First-principles data

## CsCl-type RuSi in Pm-3m, cubic, -2.4% strain applied along the [111] axis
PBEsol results
remark: without LO-TO splitting
highest phonon wavenumber at q = 0 (without LO–TO splitting): 301 cm-1

## rhombohedral KNbO₃, +4.5% [11-20] uniaxial strain, lateral dimensions fixed
PET-MAD-S 1.6 (machine-learned potential) results
elastic strain energy: 14.32 meV atom⁻¹
uniaxial tensile stress (negative in compression): 7.239 GPa

## ZrIrSb in F-43m
PET-OMAD-S (machine-learned potential) results
G_VRH: 59.33 GPa
Hill-averaged Young's modulus: 159.7 GPa
elastic modulus C11: 238.6 GPa
elastic modulus C12: 139.1 GPa
elastic modulus C44: 66.71 GPa
Poisson's ratio from the Hill-averaged bulk and shear moduli: 0.345

## SrCaLi₂P₂ in P-3m1, trigonal
r²SCAN results
ΔHf: -1.2 eV per atom

## Mg6Ga2N in Fm-3m
PET-OMAD-S (machine-learned potential) results
remark: without LO-TO splitting
highest phonon wavenumber at q = 0 (without LO–TO splitting): 485 cm-1

## Ca₃CoC₄ in C2/m, monoclinic, +1% (100) biaxial strain, out-of-plane dimension fixed
PBEsol+DMFT results
maximum PM-phase persistent d-shell moment: 0.438 μB
maximum instantaneous local moment of a d shell: 1.379 μB
ratio of the quasiparticle effective mass to the band mass: 1.856

## HfZrTi₂Ta₄Ge₄ in Amm2, orthorhombic
HSEsol+SOC results
computed band gap Eg: 0.0 eV

## MgCdSi2P4 in I-4
HSEsol results
atomic volume: 21 Å³ per atom

## In₃AlP₃As in Amm2, orthorhombic, ε_biax = -2.4% in the (010) plane
r²SCAN results
cell length a: 4.041 angstrom
lattice parameter b: 8.401 angstrom
unit-cell edge length c: 11.41 angstrom
density ρ: 4.623 g cm⁻³
mean nearest-neighbour (NN) spacing: 2.452 angstrom
smallest first-neighbour distance of aluminum: 2.382 angstrom

## Hg₂Ag₃ in C2/m, monoclinic
HSE06 results
N(E) within ~0.2 eV of EF: 0.229 states/eV per atom

## normal spinel MgAl₂O₄, ε_biax = -1.6% in the (111) plane
PET-MAD-S 1.6+D3(BJ) (machine-learned potential) results
elastic strain energy: 7.059 meV atom⁻¹
mean in-plane normal stress in the tension-positive convention: -7.695 GPa

## BaSn₂Ge₂ in I4/mmm, tetragonal
HSE06 results
computed band gap Eg: 0.0 eV

## alpha-AgGaO₂ in R-3m, rhombohedral
LDA results
atomic volume: 12 Å³ per atom
observed: AgGaO2 (Pna21): volume 13.59 Å³/atom (293 K, diffraction)

## TaP in I4₁md, tetragonal
r²SCAN results
ω_max(Γ) of the simulation cell: 412.8 cm-1

## Ag₄Au₄Se₃S in Cm, monoclinic
PET-OMat-S+D3(BJ) (machine-learned potential) results
remark: doubtful: it relaxed to a cell whose proportions differ from the given one's by over 8%
ΔHf: 0.0 eV per atom

## beta-ZnMoO₄, +3% [001] uniaxial strain, lateral dimensions fixed
TASK results
computed band gap Eg: 3.1 eV
observed: unstrained ZnMoO4 (wolframite, P2/c): band gap 3.22 eV

## Sc2AsS in P63/mmc
PET-OMat-S (machine-learned potential) results
elastic modulus C44: 65.69 GPa
Poisson's ratio from the Hill-averaged bulk and shear moduli: 0.250
longitudinal sound velocity vl (polycrystalline): 6.226 km s⁻¹
S-wave velocity of the polycrystalline material: 3.592 km s⁻¹
Debye characteristic temperature from elastic data: 440.8 K

## Ba₃Tl₂O₅Se in P4/mmm, tetragonal
r²SCAN results
ΔHf: -1.8 eV per atom

## Zr₂Ta₃Nb₃O₁₂ in P1, triclinic
r²SCAN results
mean separation ⟨d⟩ between tantalum and its 5 closest neighbors: 2.124 angstrom

## NaBeSb in P-6m2, hexagonal
PBEsol results
elastic modulus C44: 5.65 GPa
Poisson's ratio from the Hill-averaged bulk and shear moduli: 0.270

## La₂Pt₂IBr in C2/m, monoclinic
rVV10 results
ΔHf: -1.6 eV per atom

## half-Heusler MgPtSb, ε_biax = +1% in the (110) plane
HSE06 results
softest optical mode frequency at q = 0 (negative if unstable): 131.8 cm-1

## RuB in P-6m2, hexagonal, ε_biax = +2% in the (10-10) plane
PBEsol results
atomic volume: 10 Å³ per atom

## Zr5Ga in P4/mmm
r2SCAN+SOC results
atomic volume: 22 Å³ per atom

## Ir, +1.6% (111) biaxial strain, out-of-plane dimension fixed
GFN1-xTB (tight binding) results
elastic strain energy: 12.02 meV atom⁻¹
mean in-plane normal stress in the tension-positive convention: 7.088 GPa

## LaRu2SiAs in I4mm, at 6 GPa
r2SCAN+SOC results
atomic volume: 17 Å³ per atom

## Ca₆MgCd₃InGa in I4mm, tetragonal
HSE06 results
ΔHf: -0.3 eV per atom

## ZrVRu2 in Fm-3m
optB88-vdW results
atomic volume: 16 Å³ per atom

## BiSbTe₂Br₂ in Pm, monoclinic, at the lattice parameters of BiSbTe₂I₂
r2SCAN+D3(BJ) results
computed band gap Eg: 1.3 eV

## WTiMoS₆ in P3m1, trigonal
rVV10 results
ΔHf: -1.0 eV per atom

## Hf₃NbCN₃ in Pmm2, orthorhombic
PBEsol results
ΔHf: -1.6 eV per atom

## Sn₇Se₄Te₃ in R3m, rhombohedral
PBEsol results
computed band gap Eg: 0.0 eV